{"compound": "gamma-N4Si3", "system": "at p = 4 GPa", "method": "LAK", "computed minimum direct band gap [eV]": 4.393, "experiment": "N4Si3 (cubic spinel, Fd-3m) at ambient pressure: band gap 4.8 eV (powder, soft X-ray absorption and emission spectroscopy)"}
{"compound": "GeSb2Se4", "space_group": "R3m", "method": "LDA", "computed minimum direct band gap [eV]": 0.291}
{"compound": "GaN5O14", "space_group": "I-4", "system": "+4.5% biaxial strain in the (001) plane", "method": "r2SCAN", "computed minimum direct band gap [eV]": 1.870}
{"compound": "lithium tin nitride Li2SnN2", "space_group": "P-3m1", "system": "+1% [0001] uniaxial strain", "method": "GW (G₀W₀@LDA)", "computed minimum direct band gap [eV]": 3.276}
{"compound": "chalcopyrite CuGaTe2", "system": "(001)-plane biaxial strain: -1.6%", "method": "PBE0", "computed minimum direct band gap [eV]": 1.745, "experiment": "unstrained CuGaTe2 (chalcopyrite, I-42d): band gap 1.23 eV"}
{"compound": "cesium yttrium tin oxide CsYSn2O6", "space_group": "I-42m", "method": "PBEsol", "computed minimum direct band gap [eV]": 1.000}
{"compound": "baddeleyite-type HfO2", "system": "(010)-plane biaxial strain: -1%", "method": "HSE06@PBE", "computed minimum direct band gap [eV]": 6.012, "experiment": "unstrained HfO2 (monoclinic, P21/c): smallest direct gap 5.61 eV (powder, 300 K, diffuse reflectance)"}
{"compound": "AlBN3Sc", "space_group": "P3m1", "method": "r2SCAN+rVV10", "computed minimum direct band gap [eV]": 1.605}
{"compound": "Ba3Mg2ZnB3O9F3", "space_group": "R3", "method": "HSE06@PBE", "computed minimum direct band gap [eV]": 5.811}
{"compound": "GeHfO4", "space_group": "Pmn21", "method": "vdW-DF2", "computed minimum direct band gap [eV]": 3.757}
{"compound": "SSeSn", "space_group": "C2/m", "system": "-1% [010] uniaxial strain", "method": "GW (G₀W₀@PBEsol)", "computed minimum direct band gap [eV]": 1.595}
{"compound": "lithium silver chloride Li5AgCl6", "space_group": "C2/m", "system": "(010)-plane biaxial strain: +2%", "method": "HSE06@PBE", "computed minimum direct band gap [eV]": 5.309}
{"compound": "HgSiNP", "space_group": "P3m1", "method": "PBEsol", "remark": "doubtful: the gap is so narrow that the bands may be crossed or inverted", "computed minimum direct band gap [eV]": 0.027}
{"compound": "Bi2GeS7Sb2", "space_group": "P3m1", "method": "LDA", "computed minimum direct band gap [eV]": 0.161}
{"compound": "BN2Sb", "space_group": "P-3m1", "system": "+4.5% strain along [0001], no Poisson relaxation", "method": "HSE06@PBE", "computed minimum direct band gap [eV]": 2.701}
{"compound": "ordered AlAs0.75Sb0.25", "space_group": "Pmm2", "system": "fixed Ga4As3Sb cell", "method": "HSE06", "computed minimum direct band gap [eV]": 1.563}